DFT results

compound & space group & system & theory & remark & volume [A^3/atom] & experiment \\
\hline
triclinic ordered Al0.2In0.8P0.8Sb0.2 & P1 & - & PET-MAD-S 1.6 (machine-learned potential) & - & 26.2 & - \\
TiSnS4 & P2221 & - & DFT (r2SCAN) & - & 27.1 & - \\
CsScBiH & P3m1 & - & r2SCAN+D3(BJ)-ATM & - & 34.2 & - \\
trigonal In2AlP3 & P-3m1 & -1% biaxial strain parallel to (0001) & DFT (PBEsol) & - & 18.7 & - \\
rhombohedral TeSeO6 & R-3 & superlattice with 1/1 periodicity & DFT (PBEsol) & - & 10.6 & - \\
rhombohedral In2CO & R-3m & - & MACE-MPA-0 (machine-learned potential) & - & 15.4 & - \\
monoclinic SnPtS3Se & Cm & - & rVV10 & - & 22.7 & - \\
CsKRb2Mg4P4 & I4mm & +2% biaxial strain in the (100) plane & MACE-MPA-0+D3(BJ) (machine-learned potential) & - & 26.1 & - \\
trigonal Ga6N2P3As & P3m1 & - & MACE-MPA-0 (machine-learned potential) & - & 18.1 & - \\
trigonal AuCuAg & P3m1 & - & r2SCAN-L & - & 16.1 & - \\
cubic HfNiCuIn & F-43m & -3% biaxial strain parallel to (001) & PET-OMat-S (machine-learned potential) & - & 15.5 & - \\
Li2TeO3 & P321 & - & r2SCAN+D3(BJ) & - & 12.5 & Li2TeO3 (C2/m): volume 27.53 Å³/atom (diffraction) \\
Lu2Mn3NiSn4 & C222 & - & MACE-MPA-0 (machine-learned potential) & - & 20.1 & - \\
2H-YCuO2 & P63/mmc & - & PBEsol+U & - & 15.0 & - \\
tetragonal yttrium disilicide & I4/mmm & - & PET-OMAD-S (machine-learned potential) & - & 20.6 & YSi2 (P6/mmm): volume 17.71 Å³/atom (diffraction) \\
trigonal CsGeSbI6 & P312 & - & DFT (LDA) & doubtful: it relaxed to a cell whose proportions differ from the given one's by over 8% & 44.3 & - \\
Bi & I4/mmm & - & MACE-MPA-0 (machine-learned potential) & doubtful: it relaxed to a cell whose proportions differ from the given one's by over 8% & 31.8 & Bi (R-3m): volume 35.38 Å³/atom (diffraction) \\
trigonal K3BrI2 & P-3m1 & - & BLYP & - & 45.6 & - \\
Rh2ZnB2 & I4/mmm & - & HISS+SOC & - & 10.7 & - \\
trigonal Be3HgZn2Te6 & P3m1 & - & DFT (r2SCAN) & - & 26.6 & - \\
ScPd2Au & P4/mmm & - & PET-OMat-S (machine-learned potential) & - & 16.6 & - \\
monoclinic Ca4LaB3O10 & Cm & - & MACE-MPA-0 (machine-learned potential) & - & 13.3 & volume 13.01 Å³/atom (diffraction) \\
triclinic ordered In0.75Ga0.25TeI & P1 & - & HSE06+D3(BJ) & - & 35.7 & - \\
monoclinic ordered Ba0.5Sr1.5MgAs2 & Cm & - & DFT (r2SCAN) & - & 29.9 & - \\